First-principles data

According to DFT-PBEsol, the (010) face of CoNiGeSi [Pmc2<sub>1</sub>, No. 26] (11.8 Å thick film) has a work function φ of 4.4 eV.

According to DFT-PBEsol, the (111) face of Ag (silver) (4.7 Å thick film) has a work function φ of 4.6 eV. In experiments on it, the work function is 4.56 eV ((111) face).

According to DFT-PBEsol, the (100) face of MnP-type chromium phosphide (7.9 Å thick film) (remark: doubtful) has a work function φ of 5.0 eV.

According to DFT-PBE, the (110) face of HfTiRuCu [P4mm, No. 99] (4.4 Å thick film) has a work function φ of 3.6 eV.

According to DFT-r2SCAN, a thin (100)-oriented layer of CoCu<sub>4</sub> (~7 Å slab cut parallel to the {211} planes of the cubic parent structure) has a work function φ of 4.7 eV.

According to DFT-PBE, the (100) face of HfTa<sub>4</sub>C<sub>5</sub> (tetratantalum hafnium pentacarbide) [C2/m, No. 12] (18.3 Å thick film) has a work function φ of 4.4 eV.

According to DFT-PBEsol, the (110) face of Heusler LiPd<sub>2</sub>Ge (6.4 Å thick film) has a work function φ of 4.1 eV.

According to DFT-PBEsol, the (010) surface of Pd5PtGe3 [Amm2] (17.3 Å film) has a work function φ of 4.8 eV.